Calculated properties

formula & symmetry & method & remark & result & measured \\
\hline
L12 ScAl3 & Pm-3m & PET-MAD (a learned potential that was trained on r2SCAN), at its own relaxed structure and not DFT's & - & ΔH$_f$ -0.48 eV atom⁻¹ & formation enthalpy -174 kJ/mol (L12 ordered cubic, 300 K) \\
Ti$_2$GaN MAX phase & - & HSE06+D3 & - & volume per atom 12.2 Å^3/atom & - \\
BaV2O6·H2O & P212121 & B3LYP & it relaxed far from the starting structure & ΔH$_f$ -2.45 eV atom⁻¹ & - \\
chalcopyrite AgGaS$_2$ & I$\bar{4}$2d & r2SCAN+rVV10 & - & a-axis length 5.736 Å; unit cell dimension c 10.312 Å & a = 5.755, c = 10.28 Å (chalcopyrite, 298 K) \\
Li$_2$MoO$_4$ & R$\bar{3}$ & r2SCAN+D3 & - & ε$_s$ 5.2 & static permittivity 5.61 (rhombohedral R-3, ceramic, microwave frequency, cold sintered, 95.7% dense) \\
YAu$_3$ & Pmmn & r2SCAN+rVV10 & - & volume per atom 19.5 Å^3/atom & - \\
rocksalt PbS & - & BLYP & - & volume per atom 28.9 Å^3/atom & volume 25.98 Å³/atom (200 K, diffraction) \\
LuRh$_2$ Laves phase & - & PBE+D3 & - & ΔH$_f$ -0.73 eV atom⁻¹ & - \\
WOF$_4$ & P$\bar{1}$ & r2SCAN+D3 & D3 may have made this false & computed electronic band gap 4.91 eV & - \\
OsGe$_2$ & C2/m & PBE0 & - & ΔH$_f$ -0.19 eV atom⁻¹ & - \\
rocksalt AgBr & - & vdW-DF-cx & - & computed smallest direct gap 2.55 eV & AgBr (phase not stated): smallest direct gap 4.44 eV (4.2 K, exciton peak plus binding energy, optical absorption) \\
Fe$_3$Si & Fm$\bar{3}$m & rVV10 & - & net spin moment 1.19 μB/atom & saturation moment per atom 1.21 μB (D0_3 (AlFe3 type), 6.5 K) \\